Zn2Eu2As3 in C2/m, No. 12 by r²SCAN -> modulus of rigidity (G) 36.9 GPa, tensile modulus 91.6 GPa, Poisson's ratio ν 0.24, density 6.87 g cm⁻³, bulk modulus of elasticity 58.2 GPa, A^U 0.36
C24H20Cd2Cl2N12O2 in P-1 by r2SCAN+rVV10 -> modulus of rigidity (G) 6.2 GPa, tensile modulus 15.7 GPa, Poisson's ratio ν 0.27, density 1.91 g cm⁻³, bulk modulus of elasticity 9.6 GPa, A^U 2.4
Ni2CsS3 in P-3m1, No. 164 by r²SCAN -> modulus of rigidity (G) 18.3 GPa, tensile modulus 46.8 GPa, Poisson's ratio ν 0.28, density 4.17 g cm⁻³, bulk modulus of elasticity 31.1 GPa, A^U 2.3
RbCdN3O6 in R3, No. 146 by r²SCAN -> modulus of rigidity (G) 14.8 GPa, tensile modulus 39.0 GPa, Poisson's ratio ν 0.32, density 3.62 g cm⁻³, bulk modulus of elasticity 35.8 GPa, A^U 0.67
Pt4Sr2Si2As in I-4m2, No. 119 by r²SCAN -> modulus of rigidity (G) 43.4 GPa, tensile modulus 116 GPa, Poisson's ratio ν 0.33, density 10.1 g cm⁻³, bulk modulus of elasticity 113 GPa, A^U 0.63
RuY2LaSr in P4/mmm, No. 123 by r²SCAN -> modulus of rigidity (G) 20.5 GPa, tensile modulus 52.9 GPa, Poisson's ratio ν 0.29, density 4.84 g cm⁻³, bulk modulus of elasticity 42.3 GPa, A^U 0.06
Cs2O2 (cesium peroxide) in Immm, No. 71 by r2SCAN+rVV10 -> modulus of rigidity (G) 6.4 GPa, tensile modulus 17.8 GPa, Poisson's ratio ν 0.40, density 4.86 g cm⁻³, bulk modulus of elasticity 28.4 GPa, A^U 11 [expt.: density 4.74 g/cm³ (powder, X-ray density)]
Co8O16As3 in C2/m, No. 12 by r2SCAN+U -> modulus of rigidity (G) 58.8 GPa, tensile modulus 154 GPa, Poisson's ratio ν 0.31, density 5.41 g cm⁻³, bulk modulus of elasticity 135 GPa, A^U 0.23 [expt.: Co8O16As3 (cobalt aerugite, R-3m): density 5.32 g/cm³ (single crystal, X-ray density)]
YBiO3 in Pnma by r²SCAN -> modulus of rigidity (G) 57.6 GPa, tensile modulus 149 GPa, Poisson's ratio ν 0.30, density 7.63 g cm⁻³, bulk modulus of elasticity 122 GPa, A^U 0.13
RbGeBr3 (rubidium germanium bromide) in Pna2_1, No. 33 by r2SCAN+rVV10 -> modulus of rigidity (G) 6.5 GPa, tensile modulus 16.8 GPa, Poisson's ratio ν 0.29, density 3.90 g cm⁻³, bulk modulus of elasticity 13.5 GPa, A^U 1.3
AlPdPr in P-62m, No. 189 by r²SCAN -> modulus of rigidity (G) 34.6 GPa, tensile modulus 91.7 GPa, Poisson's ratio ν 0.33, density 7.06 g cm⁻³, bulk modulus of elasticity 86.8 GPa, A^U 0.38
BiAu4Sr in F-43m, No. 216 by r²SCAN -> modulus of rigidity (G) 25.0 GPa, tensile modulus 68.9 GPa, Poisson's ratio ν 0.38, density 13.6 g cm⁻³, bulk modulus of elasticity 93.5 GPa, A^U 0.05
RuFeSi2 in P4/mmm, No. 123 by r²SCAN -> modulus of rigidity (G) 106 GPa, tensile modulus 281 GPa, Poisson's ratio ν 0.32, density 7.79 g cm⁻³, bulk modulus of elasticity 263 GPa, A^U 0.93
AuNiYSi2 in I-4m2, No. 119 by r²SCAN -> modulus of rigidity (G) 63.5 GPa, tensile modulus 165 GPa, Poisson's ratio ν 0.30, density 8.06 g cm⁻³, bulk modulus of elasticity 137 GPa, A^U 0.20
Cr6TbGe6 in Amm2, No. 38 by r²SCAN -> modulus of rigidity (G) 78.8 GPa, tensile modulus 179 GPa, Poisson's ratio ν 0.14, density 7.30 g cm⁻³, bulk modulus of elasticity 77.6 GPa, A^U 0.29
CoMgF6 in R-3, No. 148 by r2SCAN+U -> modulus of rigidity (G) 38.8 GPa, tensile modulus 88.4 GPa, Poisson's ratio ν 0.14, density 3.66 g cm⁻³, bulk modulus of elasticity 36.8 GPa, A^U 2.5
Sc6As2P3S in C2/m by r²SCAN -> modulus of rigidity (G) 69.8 GPa, tensile modulus 170 GPa, Poisson's ratio ν 0.22, density 3.93 g cm⁻³, bulk modulus of elasticity 99.5 GPa, A^U 0.27
Sn4MgSe5 in R-3m, No. 166 by r2SCAN+rVV10 -> modulus of rigidity (G) 30.6 GPa, tensile modulus 78.0 GPa, Poisson's ratio ν 0.28, density 5.78 g cm⁻³, bulk modulus of elasticity 57.9 GPa, A^U 1.2
ZnNi3Mn2 in P4/mmm, No. 123 by r²SCAN -> modulus of rigidity (G) 77.4 GPa, tensile modulus 200 GPa, Poisson's ratio ν 0.29, density 8.02 g cm⁻³, bulk modulus of elasticity 158 GPa, A^U 2.0
PdCoZnO4 in Imma, No. 74 by r2SCAN+U -> modulus of rigidity (G) 56.0 GPa, tensile modulus 151 GPa, Poisson's ratio ν 0.35, density 6.38 g cm⁻³, bulk modulus of elasticity 169 GPa, A^U 0.41
wurtzite indium arsenide by r2SCAN+rVV10 -> modulus of rigidity (G) 28.0 GPa, tensile modulus 72.6 GPa, Poisson's ratio ν 0.30, density 5.60 g cm⁻³, bulk modulus of elasticity 59.9 GPa, A^U 0.24 [expt.: InAs (F-43m): shear modulus 29.5 GPa (isotropic average of measured elastic constants), Young's modulus 74 GPa, Poisson's ratio 0.3; InAs (cubic, F-43m): bulk modulus 58 GPa; InAs (zincblende, F-43m): density 5.67 g/cm³ (300 K)]
AgNa3O2 in Ibam, No. 72 by r²SCAN -> modulus of rigidity (G) 31.5 GPa, tensile modulus 80.0 GPa, Poisson's ratio ν 0.27, density 4.00 g cm⁻³, bulk modulus of elasticity 58.3 GPa, A^U 0.12
Ir2VScSb2 in Pmn2_1, No. 31 by r²SCAN -> modulus of rigidity (G) 66.5 GPa, tensile modulus 175 GPa, Poisson's ratio ν 0.31, density 10.2 g cm⁻³, bulk modulus of elasticity 157 GPa, A^U 0.03
BaAuSb3 in P21/m by r2SCAN+rVV10 -> modulus of rigidity (G) 18.4 GPa, tensile modulus 49.3 GPa, Poisson's ratio ν 0.34, density 7.94 g cm⁻³, bulk modulus of elasticity 50.8 GPa, A^U 0.87
CuAg7 in P4/mmm by r²SCAN -> modulus of rigidity (G) 30.3 GPa, tensile modulus 83.2 GPa, Poisson's ratio ν 0.37, density 10.3 g cm⁻³, bulk modulus of elasticity 108 GPa, A^U 1.4
Zn3Al13 in Amm2 by r²SCAN -> modulus of rigidity (G) 40.3 GPa, tensile modulus 105 GPa, Poisson's ratio ν 0.31, density 3.61 g cm⁻³, bulk modulus of elasticity 90.5 GPa, A^U 0.08
Cu3LaSi in I4mm, No. 107 by r²SCAN -> modulus of rigidity (G) 17.8 GPa, tensile modulus 50.6 GPa, Poisson's ratio ν 0.42, density 6.95 g cm⁻³, bulk modulus of elasticity 104 GPa, A^U 34
Tl2O3 (thallium(III) oxide) in R-3c, No. 167 by r²SCAN -> modulus of rigidity (G) 36.3 GPa, tensile modulus 99.7 GPa, Poisson's ratio ν 0.37, density 10.5 g cm⁻³, bulk modulus of elasticity 124 GPa, A^U 0.44 [expt.: Tl2O3 (Ia-3): bulk modulus 147 GPa (powder, equation of state); Tl2O3 (cubic, Ia-3): density 10.2 g/cm³ (298 K)]
PtPd3Ca2 in R-3m, No. 166 by r²SCAN -> modulus of rigidity (G) 46.1 GPa, tensile modulus 122 GPa, Poisson's ratio ν 0.32, density 8.78 g cm⁻³, bulk modulus of elasticity 115 GPa, A^U 0.33
RbMgCl3 (rubidium magnesium chloride) in P6_3/mmc, No. 194 by r2SCAN+rVV10 -> modulus of rigidity (G) 16.9 GPa, tensile modulus 42.5 GPa, Poisson's ratio ν 0.26, density 2.84 g cm⁻³, bulk modulus of elasticity 28.9 GPa, A^U 0.17 [expt.: RbMgCl3 (6H, P63/mmc): density 2.77 g/cm³ (single crystal)]
YGd3O6 in R-3, No. 148 by r²SCAN -> modulus of rigidity (G) 58.9 GPa, tensile modulus 155 GPa, Poisson's ratio ν 0.32, density 7.00 g cm⁻³, bulk modulus of elasticity 142 GPa, A^U 0.22
Ca8MgAu2 in C2/m by r²SCAN -> modulus of rigidity (G) 7.9 GPa, tensile modulus 21.5 GPa, Poisson's ratio ν 0.36, density 3.31 g cm⁻³, bulk modulus of elasticity 26.3 GPa, A^U 9.2